Simulation summary

Calculations on hawleyite (CdS) with DFT-PBEsol yield a transverse speed of sound in a polycrystal of 1.904 km/s and an elastic Debye temperature of 219.0 K. As measured, CdS (P63mc) has a transverse speed of sound of 1.76 km/s. As measured, CdS (hexagonal, P63mc) has a Debye temperature of 215 K.

With DFT-r2SCAN, we obtain for D022 NbAl3 (remark: doubtful) a resistivity times mean free path, ρλ (along c) of 71.45 10⁻¹⁶ Ω m².

Calculations on BeO (P42/mnm) (+1.5% shear strain between [100] and [001]) with PBEsol+D3(BJ) yield a calculated smallest direct gap of 7.238 eV. As measured, unstrained BeO (P63mc) has a band gap of 10.5 eV.

Calculations on wurtzite BP with mBJ yield a hole mass (harmonic mean over directions) of 0.393 m_e.

Calculations on orthorhombic NbMo3 (Cmmm) with AM05 yield a volume of 15.7 Å³ per atom.

Calculations on full-Heusler LiIrGa2 with revTPSS yield a volume of 13.5 Å³ per atom. Measurements on it find a volume of 13.53 Å³/atom (diffraction).

With DFT-PBE, we obtain for tetragonal BPSe4 (I-4) a volume of 24.1 Å³ per atom.

Calculations on cubic ordered Cd0.25Zn0.75O (P-43m) with DFT-PBEsol yield a lowest optical phonon at the zone centre (negative if imaginary) of 93.15 cm⁻¹.

Calculations on rhombohedral SnP3 (R-3m) with PET-MAD-S 1.6 (machine-learned potential) yield a volume of 20.9 Å³ per atom. Experimentally, SnP3 (R-3m) has a volume of 20.65 Å³/atom (diffraction).

With PBEsol on HSE06 bands + SOC, we obtain for cubic ZnTe (F-43m) (-3.6% biaxial strain parallel to (001)) an electron mobility at 300 K (mean over directions) of 1522 cm²/(V s), an electron mobility at 300 K (in the strained plane, on average) of 1526 cm²/(V s), an electron mobility at 300 K (normal to the strained plane) of 1513 cm²/(V s), a hole mobility at 300 K (mean over directions) of 402.8 cm²/(V s), a hole mobility at 300 K (in the strained plane, on average) of 464.6 cm²/(V s) and a hole mobility at 300 K (normal to the strained plane) of 279.2 cm²/(V s). As measured, unstrained ZnTe (F-43m) has a hole mobility of 100 cm²/(V s) (298 K). As measured, unstrained ZnTe (zincblende, F-43m) has an electron mobility of 330 cm²/(V s).

With DFT-r2SCAN, we obtain for trigonal HfMoC (P3m1) a bulk modulus of 223 GPa.

With DFT-PBEsol, we obtain for BaPb2As2 (P-3m1) a density of 7.348 g/cm³, a mean distance to the nearest neighbour of 2.970 Å, a lattice constant a of 5.168 Å, a lattice constant c of 6.853 Å and a mean distance from the Pb site to its 4 nearest neighbours of 3.003 Å.

With DFT-PBEsol, we obtain for scheelite-type SrMoO4 (I4_1/a) an elastic constant C44 of 33.73 GPa, a Poisson's ratio (Hill average) of 0.298, a longitudinal speed of sound in a polycrystal of 4.957 km/s, a transverse speed of sound in a polycrystal of 2.660 km/s and an elastic Debye temperature of 363.4 K. In experiments on SrMoO4 (I41/a), the C44 is 35 GPa (tetragonal), the Poisson's ratio is 0.301 (Hill average from single-crystal elastic constants, ultrasonic pulse), the longitudinal speed of sound is 5.079 km/s (Hill average from single-crystal elastic constants, ultrasonic pulse), the transverse speed of sound is 2.83 km/s (298 K, Hill average from single-crystal elastic constants, ultrasonic pulse) and the Debye temperature is 252 K (scheelite, from elastic constants).

With HSE06@PBE, we obtain for wurtzite GaN ([0001] axis strained uniaxially by -3%) a calculated band gap of 3.27 eV. In experiments on unstrained GaN (2H, P63mc), the band gap is 3.4 eV.

With WC, we obtain for ZrRuNiSi2 (I-4m2) a density of states within about 0.2 eV of the Fermi level of 0.490 states/eV per atom.

Calculations on trigonal Zr3MoAl2N2 (P3m1) (at the lattice parameters of Ti3MoAl2N2) with WC yield a density of states within about 0.2 eV of the Fermi level of 0.339 states/eV per atom.

With GFN1-xTB (tight binding), we obtain for CuAu-ordered GaP0.5As0.5 a volume of 23.2 Å³ per atom.

With DFT-PBE, we obtain for cubic CoW2 (Fm-3m) a density of states within about 0.2 eV of the Fermi level of 1.494 states/eV per atom and a mean Fermi velocity of 3.527 10⁵ m/s.

Calculations on rock-salt CsH (Fm-3m) with DFT-PBEsol yield a volume of 30.5 Å³ per atom. In experiments on it, the volume is 32.40 Å³/atom (diffraction).

Calculations on rock-salt CaS (Fm-3m) with revPBE yield a hole mass (harmonic mean over directions) of 0.501 m_e.

Calculations on hexagonal diamond Si ([11-20] axis strained uniaxially by +1%) with GW (G0W0@PBE) yield a calculated smallest direct gap of 1.520 eV. Experimentally, unstrained Si (crystalline silicon, Fd-3m) has a smallest direct gap of 3.35 eV (E0' transition).

Calculations on AlB2-type TaB2 (P6/mmm) with PET-OMAD-S (machine-learned potential) yield a shear modulus (Hill average) of 182.0 GPa, a Young's modulus (Hill average) of 445.2 GPa, an elastic constant C11 of 521.4 GPa, an elastic constant C12 of 123.1 GPa, an elastic constant C13 of 190.2 GPa and an elastic constant C33 of 373.1 GPa. Experimentally, it has a shear modulus of 228 GPa (powder) and a Young's modulus of 550 GPa.

With PET-OMat-S (machine-learned potential), we obtain for cristobalite-type BAsO4 (I-4) (at 2.5 GPa) a volume of 11.5 Å³ per atom. Experimentally, BAsO4 (I-4) at ambient pressure has a volume of 11.26 Å³/atom (diffraction).

Calculations on rhombohedral NaInO2 (R-3m) with TPSS yield an electron effective mass of 0.25 electron masses.